Computed values

crystal	space group	method	mean atomic volume [Å3/atom]	experiment
Cs3H(SH)2	P4/n	r2SCAN+rVV10	25.8	-
SrMg2F6	Fm-3m	DFT-HSE06	13.3	-
AcPd3	P6_3/mmc	DFT-r2SCAN	20.1	-
CuAuS	Cmcm	DFT-r2SCAN	18.6	-
Sr3GaSb3	C2/m	DFT-r2SCAN	34.3	Sr3GaSb3 (P21/c): volume 33.64 Å³/atom (diffraction)
MgAuSn	Pnma	DFT-PBE	22.2	MgAuSn (F-43m): volume 21.95 Å³/atom (diffraction)
LiBe2AlS4	I-42m	DFT-r2SCAN	16.7	-
TcAs	P213	DFT-r2SCAN	15.3	-
Cu2SiTe3	Cc	DFT-r2SCAN	26.0	-
CaV2O6	C2/m	DFT-r2SCAN	14.2	-
HgBr2	Cmc2_1	r2SCAN+D4	32.8	volume 32.73 Å³/atom (diffraction)
Sr2Tl5In	Amm2	DFT-r2SCAN	30.1	-
RbSn2Cl5	I4/mcm	r2SCAN+rVV10	28.0	-
NaB2AsO6	R-3	DFT-r2SCAN	9.7	-
PrReOsB2	F222	DFT-r2SCAN	15.4	-
Mg2Tl	I41/amd	DFT-r2SCAN	23.0	-